Calculated properties

When InSc₂BN₄ in P2/m, No. 10 is calculated with rev-vdW-DF2, the electron effective mass m* is 0.29 mₑ.
When Pb2SSe in Amm2 is calculated with WC, the harmonic mean of the directional hole effective masses is 0.215 mₑ.
When GeSi3 in Cm is calculated with Tersoff (force field), the volume is 20.6 A^3/atom.
We ran DFT-PBE on GaAlSb2 in C2/m and found that its heat of formation is 0.03 eV/atom.
We ran PET-OMat-S+D3(BJ) (machine-learned potential) on Al₅B₂P₇ in Imm2, No. 44 (+3% biaxial strain parallel to (001)) and found that its energy difference ΔE with respect to the unstrained lattice is 15.67 meV atom⁻¹ and its avg. in-plane stress (+ = tension) is 4.604 GPa.
We ran hybrid DFT (HSE06) on Ge₂BiGaTe₅ in P3m1, No. 156 (P3m1 atomic arrangement with 10% mixed pairs) and found that its computed VBM–CBM gap is 0.00 eV.
When CuKCl₂ in P4/mmm, No. 123 is calculated with SevenNet-l3i5 (machine-learned potential), the c44 is 8.75 GPa, the Poisson's ratio (Voigt–Reuss–Hill average) is 0.305, the longitudinal wave velocity of the polycrystalline aggregate is 3.815 km s⁻¹, the polycrystalline transverse sound velocity is 2.020 km s⁻¹ and the Debye temperature Θ_D from the average sound velocity is 232.5 K.
We ran rev-vdW-DF2 on ZnGe₂SnO₅ in P3m1, No. 156 and found that its density is 5.053 g/cm^3, its average nearest-neighbor distance ⟨d_NN⟩ is 2.034 Å, its cell parameter a is 3.207 Å, its c lattice constant is 15.10 Å and its average distance from the Zn site to its 3 nearest neighbors is 1.854 Å.
We ran DFT-PBEsol on Ba2TiSnO6 in Amm2 (+0.8% uniaxial strain along [100]) and found that its lowest optical phonon frequency at Γ (imaginary shown as negative) is 94.54 cm⁻¹, its direction-averaged optical dielectric constant is 5.144 and its direction-averaged n(0) is 2.268.
When ordered AlP₀.₅As₀.₅ in P3m1, No. 156 (-2% biaxial strain parallel to (0001)) is calculated with DFT (LDA), the volume is 20.5 A^3/atom.
We ran DFT (r2SCAN) on rhombohedral TiBaO₃ (-1.5% axial strain in the [0001] direction) and found that its computed minimum direct band gap is 3.086 eV. As measured, unstrained TiBaO3 (P4mm) has a smallest direct gap of 3.05 eV (298 K, optical absorption).
When trigonal Se in P3₂21, No. 154 (-1% axial strain in the [0001] direction) is calculated with MACE-MPA-0+D3(BJ) (machine-learned potential) (remark: doubtful: it relaxed to a cell whose proportions differ from the given one's by over 8%), the volume is 28.7 A^3/atom. Experiment gives unstrained Se (P3121) a volume of 27.26 Å³/atom (diffraction).
We ran DFT (r2SCAN) on KNa6VO6 in R-3m and found that its largest local magnetic moment (spin contribution) is 0.000 Bohr magnetons.
We ran MACE-MPA-0 (machine-learned potential) on NbScCa₂O₆ in P4/mmm, No. 123 and found that its volume is 13.3 A^3/atom.
When ZnPbSeTe in Pmm2, No. 25 is calculated with DFT (LDA) (remark: without LO-TO splitting), the top zone-centre optical mode is 217 cm⁻¹.
We ran GFN1-xTB (tight binding) on ordered Ge₀.₇₅Sn₀.₂₅ in P-4m2, No. 115 and found that its volume is 26.1 A^3/atom.
When Hf₅CN₄ in R-3m, No. 166 (-1.2% biaxial strain parallel to (0001)) is calculated with PET-OMAD-S (machine-learned potential), the volume is 11.4 A^3/atom.
We ran PBE+D3(BJ) on Bi3Se4 in R-3m (+0.8% uniaxial strain along [1-100]) and found that its N(E) within ~0.2 eV of E_F is 0.394 states/eV per atom and its σ_uniaxial (tensile > 0) is -0.092 GPa.
When CuCo₆ in P-3m1, No. 164 is calculated with DFT-PBEsol, the heat of formation is 0.03 eV/atom.
We ran DFT-PBE on Pb₂Ba₃O₇ in I4/mmm, No. 139 (remark: doubtful: it includes the strain energy of another functional's geometry) and found that its heat of formation is -1.84 eV/atom.
When CuIr in Cmmm, No. 65 is calculated with MACE-MPA-0 (machine-learned potential), the lowest optical phonon frequency at Γ (imaginary shown as negative) is -88.89 cm⁻¹.
We ran DFT (r2SCAN) on tetragonal perovskite VPbO₃ (+0.8% biaxial strain parallel to (110)) and found that its perpendicular strain ε_⊥ along the (110) normal is -0.283 %.
When ErS in Fm-3m (+2.4% uniaxial strain along [001], other dimensions held) is calculated with MACE-MPA-0 (machine-learned potential) (remark: not the ground state), the energy difference ΔE with respect to the unstrained lattice is 7.631 meV atom⁻¹ and the σ_uniaxial (tensile > 0) is 4.759 GPa.
We ran MACE-MPA-0 (machine-learned potential) on Ga₂Co₃Mn₃ in R-3m, No. 166 (remark: without LO-TO splitting) and found that its top zone-centre optical mode is 221 cm⁻¹.
We ran hybrid DFT (HSE06) on LaNbO4 in P-4m2 and found that its computed minimum direct band gap is 3.454 eV. In the lab, LaNbO4 (monoclinic fergusonite, C2/c) shows a band gap of 4.35 eV (powder, UV-vis diffuse reflectance).
When Ga3SeS2 in C2/m (+1.6% biaxial strain in the (010) plane, other dimensions held) is calculated with r²SCAN+rVV10, the electron effective mass m* is 0.19 mₑ.
When ordered Sn₀.₅Si₀.₅C in P3m1, No. 156 (P3m1 atomic arrangement with 12% mixed pairs) is calculated with PET-MAD-S 1.6 (machine-learned potential), the heat of formation is 0.38 eV/atom.
We ran PET-OMAD-S (machine-learned potential) on Nb₂HfN₃ in P4/mmm, No. 123 (remark: without LO-TO splitting) and found that its top zone-centre optical mode is 628 cm⁻¹.
We ran DFT (r2SCAN) on GdCl3 in P63/m (-1% uniaxial strain along [0001]) and found that its computed VBM–CBM gap is 3.49 eV.
When Ni₂CoRu in Cc, No. 9 (+2.4% axial strain in the [100] direction) is calculated with DFT (r2SCAN), the N(E) within ~0.2 eV of E_F is 1.063 states/eV per atom, the spin polarization around the Fermi energy is -41.32 % and the largest local magnetic moment (spin contribution) is 1.989 Bohr magnetons.
We ran DFT-PBEsol on CuRb₅Se₃ in P-62m, No. 189 (remark: doubtful) and found that its harmonic mean of the directional hole effective masses is 2.719 mₑ.
We ran MACE-MPA-0 (machine-learned potential) on Co4Cu3Al7 in P3m1 and found that its c44 is 55.05 GPa, its Poisson's ratio (Voigt–Reuss–Hill average) is 0.323, its longitudinal wave velocity of the polycrystalline aggregate is 5.929 km s⁻¹, its polycrystalline transverse sound velocity is 3.031 km s⁻¹ and its Debye temperature Θ_D from the average sound velocity is 429.8 K.